Within PBEsol, ordered Cs0.75Rb0.25F (Im-3m, cubic) is found to have a Poisson's ratio (Hill average) of 0.336.
Cu2GeS3 (Imm2) (at 2.5 GPa) was studied in r2SCAN, where its density of states within about 0.2 eV of the Fermi level equals 0.051 states/eV per atom.
Be4GeOs (F-43m, cubic) was studied in HSE06 (remark: doubtful: it includes the strain energy of another functional's geometry), where its energy of formation equals -0.2 eV/atom.
H4MnO2Cl2 (C2/m) (+3% uniaxial strain along [001]) was studied in r2SCAN (remark: not the ground state; doubtful), where its hole mass (harmonic mean over directions) equals 1.990 m_e.
CCo3CuLu (P6/mmm, hexagonal) (uniaxial strain ε = +1.6% along [0001]) was studied in PBEsol, where its density of states within about 0.4 eV of the Fermi level equals 1.008 states/eV per atom, its energy relative to the unstrained cell equals 2.784 meV/atom and its uniaxial stress, positive in tension equals 4.819 GPa.
CoGe2 (cobalt digermanide) (C2/m, monoclinic) (in the unit cell of RuGe2) was studied in PBEsol, where its density of states within about 0.2 eV of the Fermi level equals 0.569 states/eV per atom.
Within r2SCAN, AlCo8NbTi2 (Fmmm, orthorhombic) (under biaxial strain of +1% in the (001) plane) is found to have a longest distance from Nb to its first shell of neighbours of 2.749 Å and a strain normal to the (001) plane of -0.974 %.
Within r2SCAN, CaCuSe4Zn2 (I-42m, tetragonal) is found to have a lattice constant a of 5.766 Å, a lattice constant c of 12.00 Å, a density of 4.580 g/cm³, a mean distance to the nearest neighbour of 2.479 Å, a shortest distance from Cu to its first shell of neighbours of 2.416 Å and a longest distance from Cu to its first shell of neighbours of 2.416 Å.
Within r2SCAN, Lu3TlC (Pm-3m) is found to have an energy of formation of -0.7 eV/atom.
CoFe3N4 (P-43m, cubic) was studied in PBEsol+DMFT, where its largest lasting moment of a d shell in the paramagnet equals 0.262 μB, its largest instantaneous moment of a d shell equals 1.838 μB and its mass enhancement of the quasiparticles equals 1.407.
Within PET-OMat-S (machine-learned potential), Al7Nb2Ni2Ta (Cm, monoclinic) (uniaxial strain ε = +3% along [010]) is found to have a volume of 16 Å³/atom.
Within r2SCAN, NiAgCu5 (R3m) is found to have a volume of 12 Å³/atom.
Within vdW-DF3-opt1, C24H18N6 (P-1, triclinic) (remark: without LO-TO splitting) is found to have a top optical phonon of 3118 cm-1.
SeO2 (selenious anhydride) (P4_2/mbc, tetragonal) (uniaxial strain ε = -1.2% along [100]) was studied in r2SCAN+D3(BJ), where its median energy of the optical transitions equals 7.224 eV, its energy relative to the unstrained cell equals 0.223 meV/atom and its uniaxial stress, positive in tension equals -0.288 GPa.
Within MACE-MPA-0 (machine-learned potential), Co2FeIn (P4/mmm, tetragonal) is found to have an elastic constant C44 of 129.8 GPa, a Poisson's ratio (Hill average) of 0.306, a longitudinal speed of sound in a polycrystal of 5.512 km/s, a transverse speed of sound in a polycrystal of 2.912 km/s and an elastic Debye temperature of 406.9 K.
CrNiW (Imma, orthorhombic) was studied in PET-OMat-S (machine-learned potential), where its lowest optical phonon at the zone centre (negative if imaginary) equals 67.41 cm⁻¹.
Within OFR2, Ta3Ir2PdGaAlIn (Pm) (-1.5% uniaxial strain along [001]) is found to have a calculated band gap of 0.0 eV.
Within r2SCAN, BiLaO6Pb2 (R-3, rhombohedral) is found to have a volume of 17 Å³/atom.
S5SeW3 (P3m1, trigonal) was studied in RPA@r2SCAN, where its energy of formation equals -0.9 eV/atom.
Ca2GaIrO6 (C2/m, monoclinic) was studied in MACE-MPA-0 (machine-learned potential), where its volume equals 12 Å³/atom.
Cu2InSn (Pmc21) was studied in PBEsol, where its energy relative to the Pmmn structure equals 29.11 meV/atom.
Measurements on C20H17ClN2O4 (P1) at ambient pressure find a volume of 10.29 Å³/atom (296 K, diffraction). Within rVV10, C20H17ClN2O4 (P1) (at 1.5 GPa) is found to have a volume of 9 Å³/atom.
Within r2SCAN, CuNi3Sn3 (Cm, monoclinic) is found to have an energy of formation of 0.0 eV/atom.
Within PBEsol, Fe6InGe (P4/mmm) is found to have an energy of formation of 0.0 eV/atom.
Within PET-OMat-S (machine-learned potential), Li10P2Se12Si (P4_2mc, tetragonal) (uniaxial strain ε = +1% along [100]) is found to have a volume of 23 Å³/atom.
Al3AsB3N5 (Cm, monoclinic) was studied in LDA, where its energy of formation equals -0.8 eV/atom.
Within r2SCAN, In2Se3Y7 (C2/m, monoclinic) (under biaxial strain of +3% in the (001) plane) is found to have a lattice constant a of 6.865 Å, a lattice constant b of 11.88 Å, a lattice constant c of 8.576 Å, a density of 5.366 g/cm³, a mean distance to the nearest neighbour of 2.933 Å and a shortest distance from Se to its first shell of neighbours of 2.811 Å.
BaH6MgSr (P3m1, trigonal) was studied in r2SCAN, where its bulk modulus equals 43 GPa.
Within v2-sregTM, Na2ScBiSe2S2 (P2/m) (+1% biaxial strain in the (001) plane) (remark: doubtful) is found to have a mean electron mass of 0.83 m_e.
Within HSE06, AlGaLi2SSe3 (P1, triclinic) is found to have a calculated band gap of 3.8 eV.
AlMg8 (I4/mmm, tetragonal) was studied in rev-vdW-DF2 (remark: doubtful: it includes the strain energy of another functional's geometry), where its energy of formation equals 0.0 eV/atom.
Within PBEsol, PdRhV2 (P4/mmm, tetragonal) is found to have a volume of 13 Å³/atom.